DFT results

When CsCl-type ZrCu is calculated with DFT-PBE, the volume is 17.5 Å³ per atom.
We ran DFT-PBE on Ge$_{2}$N$_{2}$O [Cmc2$_{1}$, orthorhombic] ((100) biaxial strain, ε = +1%) and found that its energy relative to the unstrained cell is 1.561 meV/atom and its mean in-plane stress, positive in tension is 1.942 GPa.
We ran PET-OMat-S (machine-learned potential) on a two-dimensional (2D) nanosheet of Ga$_{3}$Al$_{5}$Te$_{4}$Se$_{4}$ (in-plane strain: -0.8%, biaxial) and found that its energy relative to the unstrained cell is 1.065 meV/atom and its mean in-plane stress, positive in tension is -0.632 N/m.
When Sr$_{2}$OSe [R$\bar{3}$m, rhombohedral] is calculated with PET-MAD-S 1.6 (machine-learned potential), the volume is 23.2 Å³ per atom.
We ran PET-OMAD-S (machine-learned potential) on Ti$_{2}$ZrN$_{3}$ [I4/mmm, tetragonal] and found that its volume is 10.3 Å³ per atom.
When Mn$_{2}$ScYO$_{6}$ [P$\bar{3}$m1, trigonal] is calculated with DFT (r2SCAN), the net moment is 0.80 μB per atom.
When Cd$_{2}$PI [R3m, rhombohedral] ((0001) biaxial strain, ε = +1.5%) is calculated with PET-OMat-S+D3(BJ) (machine-learned potential), the lowest optical phonon at the zone centre (negative if imaginary) is 30.70 cm⁻¹.
When A15 Ta3Ge [Pm-3n] is calculated with PET-OMAD-S (machine-learned potential), the volume is 16.7 Å³ per atom.
We ran DFT-PBE on Ca5Mn2Bi6 [Pbam] and found that its lattice constant a is 12.31 Å, its lattice constant b is 14.39 Å and its lattice constant c is 4.620 Å.
We ran DFT-PBE on GaHg$_{2}$Ni$_{5}$C$_{2}$ [P4/mbm, tetragonal] and found that its volume is 12.3 Å³ per atom.
We ran DFT-PBEsol on In2Si2O7 [C2/m] (-1% biaxial strain in the (001) plane) and found that its mean electron mass is 0.35 electron masses.
We ran DFT-PBE on NiTi$_{2}$ [Fd$\bar{3}$m, cubic] and found that its density of states within about 0.4 eV of the Fermi level is 1.478 states/eV per atom.
We ran r2SCAN+rVV10 on β-Cr$_{2}$N ((0001) biaxial strain, ε = +0.75%) and found that its density of states within about 0.2 eV of the Fermi level is 0.957 states/eV per atom.
We ran DFT-PBE on Ga$_{2}$RhRu [P4/mmm, tetragonal] and found that its volume is 13.9 Å³ per atom.
We ran PET-MAD-S 1.6 (machine-learned potential) on Li$_{9}$Ge$_{4}$ [P6$_{3}$/mmc, hexagonal] and found that its elastic constant C44 is 21.44 GPa.
We ran optB86b-vdW on AlAg [P3m1, trigonal] and found that its calculated band gap is 0.00 eV.
We ran revPBE on ZnHgCdS$_{3}$ [Imm2, orthorhombic] and found that its volume is 25.2 Å³ per atom.
We ran vdW-DF-cx on a two-dimensional (2D) nanosheet of SnVTe$_{4}$ (remark: doubtful) and found that its density of states within about 0.2 eV of the Fermi level is 0.458 states/eV per atom.
When orthorhombic NaOH is calculated with DFT-PBE, the volume is 11.2 Å³ per atom. In the lab, NaOH (P21/m) shows a volume of 10.98 Å³/atom (diffraction).
When TiHfPb$_{2}$O$_{6}$ [Pmm2, orthorhombic] is calculated with MACE-MPA-0+D3(BJ) (machine-learned potential), the lowest optical phonon at the zone centre (negative if imaginary) is -57.31 cm⁻¹.
We ran DFT-PBEsol on a two-dimensional (2D) nanosheet of ScSbSeTe$_{2}$ and found that its energy of formation is -0.74 eV per atom.
We ran HSE03 on a sheet of VWSe4 and found that its net moment is 0.17 μB per atom.
When WC-type MoN is calculated with DFT (r2SCAN), the density of states within about 0.2 eV of the Fermi level is 0.537 states/eV per atom and the mean Fermi velocity is 6.391 10⁵ m/s.
We ran DFT-PBEsol on Pt$_{3}$Gd [Pm$\bar{3}$m, cubic] (in the GdIr$_{3}$ lattice) and found that its density of states within about 0.2 eV of the Fermi level is 0.625 states/eV per atom, its mean Fermi velocity is 4.365 10⁵ m/s, its spin polarisation near the Fermi level is -3.16 % and its largest spin moment on one atom is 6.780 μB.
We ran DFT (LDA) on TaCo6Ge6 [P6/mmm] and found that its density of states within about 0.4 eV of the Fermi level is 0.724 states/eV per atom.
When Zn$_{2}$SSe [P6$_{3}$mc, hexagonal] is calculated with Stillinger-Weber (force field), the volume is 21.4 Å³ per atom.
We ran DFT-PBEsol on Sr2TiNbO6 [P4/mmm] (+0.5% biaxial strain in the (001) plane) and found that its density of states within about 0.2 eV of the Fermi level is 0.192 states/eV per atom, its energy relative to the unstrained cell is 0.652 meV/atom and its mean in-plane stress, positive in tension is 2.015 GPa.
When AuCu3-type YTl3 [Pm-3m] is calculated with WC (remark: doubtful), the density of states within about 0.2 eV of the Fermi level is 0.456 states/eV per atom.
When Pb$_{2}$LuAsO$_{6}$ [P4/mmm, tetragonal] (under 5 GPa) is calculated with r2SCAN+D3(BJ), the calculated band gap is 0.00 eV.
When WSbCl [P$\bar{6}$m2, hexagonal] is calculated with DFT (LDA), the density of states within about 0.2 eV of the Fermi level is 0.744 states/eV per atom.
We ran DFT-PBEsol on In$_{4}$Sb$_{3}$As [P$\bar{4}$3m, cubic] (in the Ga$_{4}$Sb$_{3}$As lattice) and found that its mean distance to the nearest neighbour is 2.551 Å and its mean distance from the In site to its 4 nearest neighbours is 2.601 Å.
When ZnCdMg$_{2}$Se$_{4}$ [P4/mmm, tetragonal] ((110) biaxial strain, ε = -2.25%) is calculated with DFT-PBE (remark: doubtful), the density of states within about 0.2 eV of the Fermi level is 0.107 states/eV per atom.